Calculated properties

According to GGA-PBEsol, a 2D sheet of Sn3GeS8 (+3% uniaxial strain along the shortest lattice vector, other dimensions fixed) has a me* of 0.41 m_0.
According to PBE+D3(BJ), HfVSe4 (space group No. 10) ((100)-plane biaxial strain: +1.5%, cell clamped out of plane) has a net magnetic moment μ of 0.19 Bohr magnetons per atom.
At the DFT-LDA level, CoW3 (space group No. 225) shows a DOS near EF (about ±0.2 eV) of 1.081 states/eV per atom, a Fermi-surface average of vF of 2.504 10⁵ m/s, a spin polarization near EF of -23.73 % and a maximum local spin moment of 0.904 μ_B.
At the MACE-MPA-0+D3(BJ) (machine-learned potential) level, In6Ga2Te3Se5 (space group No. 6) ((001)-plane biaxial strain: -1%) shows a mean atomic volume of 30.1 Å^3/atom.
At the GGA-PBEsol level, GaAlO3 (space group No. 140) shows a D_calc of 5.121 g/cm^3, an average distance from each atom to its closest neighbor of 1.883 Å, a lattice constant a of 5.259 Å, a unit-cell parameter c of 6.786 Å and an average of the 8 shortest interatomic distances from the Ga site of 2.355 Å.
At the DFT-LDA level, Al2PCl (space group No. 187) shows a calculated energy band gap of 0.67 eV.
According to optB86b-vdW, SnZnTe2 (space group R3m) has a calculated minimum vertical band gap of 0.584 eV.
According to GGA-PBEsol, Mg2TiGeO6 (space group R3) (-0.8% uniaxial strain along [0001]) has a calculated minimum vertical band gap of 3.317 eV.
According to GGA-PBEsol, CaHgP (space group No. 189) has a heat of formation of -0.61 eV per atom.
According to PET-OMat-S (machine-learned potential), Zn2SeTe (space group P3m1) (+1.5% biaxial strain in the (11-20) plane, other dimensions held) has a lowest optical-branch frequency at the BZ center (negative for an imaginary mode) of 44.68 cm-1.
At the MACE-MPA-0+D3(BJ) (machine-learned potential) level, LiCuAg6O4 (space group C2) (+2% biaxial strain in the (010) plane) shows a mean atomic volume of 14.2 Å^3/atom.
At the PET-MAD-S 1.6 (machine-learned potential) level, Ba6GeN2Te (space group No. 187) ((0001)-plane biaxial strain: +1%) shows a mean atomic volume of 33.1 Å^3/atom.
According to GGA-PBE, NbCu (space group No. 166) has a D_calc of 8.379 g/cm^3, an average distance from each atom to its closest neighbor of 2.756 Å, a lattice constant a of 2.756 Å, a unit-cell parameter c of 14.14 Å and an average of the 12 shortest interatomic distances from the Nb site of 2.800 Å.
According to HSE06@PBE, AlB3N4 (space group No. 44) has a calculated minimum vertical band gap of 4.593 eV.
According to GGA-PBE, LaMnGe2 (space group I41/amd) has a heat of formation of -0.49 eV per atom.
According to PBE0, SrAl2PbO6 (space group R32) has a calculated energy band gap of 1.57 eV.
At the HSE06@PBE level, stishovite (SiO2) shows a calculated minimum vertical band gap of 7.226 eV. As measured, it has an optical gap of 8.75 eV (single crystal, 290 K, optical absorption threshold).
According to PET-OMAD-S (machine-learned potential), Hf3Zr3Al6C10 (space group P-3m1) (-2% uniaxial strain along [0001]) has a strain energy per atom of 4.811 meV per atom and a uniaxial tensile stress (negative in compression) of -6.587 GPa.
According to GGA-PBE, cubic Li3Sb ((111)-plane biaxial strain: +2.4%, cell clamped out of plane) has an average distance from each atom to its closest neighbor of 2.833 Å, a distance from lithium to the closest atom in its first coordination shell of 2.830 Å and a maximum first-shell Li–neighbour separation r_max of 2.899 Å.
According to Tersoff (force field), Ge9Si7 (space group No. 156) ((10-10)-plane biaxial strain: +1.5%, cell clamped out of plane) has a strain energy per atom of 6.003 meV per atom and a mean in-plane stress σ∥ (positive = tensile) of 2.912 GPa.
At the PET-OMAD-S (machine-learned potential) level, SiSb2 (space group No. 205) (remark: without LO-TO splitting) shows a highest phonon wavenumber at q = 0 (without LO–TO splitting) of 251 cm-1.
According to GW (G0W0 from LDA), GaNbO4 (space group Cmmm) has a calculated energy band gap of 3.07 eV.
According to r2SCAN meta-GGA, InC (space group Fm-3m) has a D_calc of 7.634 g/cm^3, an average distance from each atom to its closest neighbor of 2.398 Å, a lattice constant a of 4.796 Å and an average of the 6 shortest interatomic distances from the C site of 2.398 Å.
At the PET-OMat-S (machine-learned potential) level, Co2RuSi6 (space group No. 164) shows an arithmetic mean of the Voigt and Reuss shear moduli of 52.87 GPa, a VRH-averaged elastic modulus E of 142.2 GPa, an elastic stiffness c11 of 211.7 GPa, an elastic stiffness c12 of 103.4 GPa, an elastic stiffness c13 of 131.5 GPa and an elastic stiffness c33 of 228.3 GPa.
According to PBE+D3, LaGaO3 (space group No. 74) has a calculated minimum vertical band gap of 3.300 eV. In experiments on LaGaO3 (orthorhombic perovskite, Pnma), the band gap is 4.4 eV.
At the GGA-PBE level, LaZn2InAs (space group No. 129) shows a DOS near EF (about ±0.2 eV) of 0.383 states/eV per atom.
At the HSE06@PBE level, GaBAsP (space group No. 160) (uniaxial [1-100] strain of +1.5%) shows a calculated energy band gap of 1.32 eV.
At the r²SCAN+rVV10 level, Ge3C (space group No. 12) ((010)-plane biaxial strain: +1%) shows a DOS near EF (about ±0.2 eV) of 0.050 states/eV per atom.
According to GGA-PBE, Cd3ZnS2Se2 (space group Pm) (+0.75% uniaxial strain along [010]) has a me* of 0.09 m_0.
At the r2SCAN meta-GGA level, In2GaSb3 (space group No. 44) (uniaxial [010] strain of -4.5%) shows a strain energy per atom of 15.66 meV per atom and a uniaxial tensile stress (negative in compression) of -3.409 GPa.
At the GGA-PBE level, Ir6Pt (space group No. 166) (uniaxial [0001] strain of -0.5%) shows a lattice constant a of 2.748 Å, a unit-cell parameter c of 46.85 Å, a D_calc of 21.92 g/cm^3, an average distance from each atom to its closest neighbor of 2.715 Å, a distance from platinum to the closest atom in its first coordination shell of 2.748 Å and a maximum first-shell Pt–neighbour separation r_max of 2.786 Å.
At the SevenNet-0 (machine-learned potential) level, Rb4Pd3Ni3S8 (space group No. 5) ((001)-plane biaxial strain: +1%) shows a strain energy per atom of 0.429 meV per atom and a mean in-plane stress σ∥ (positive = tensile) of 0.284 GPa.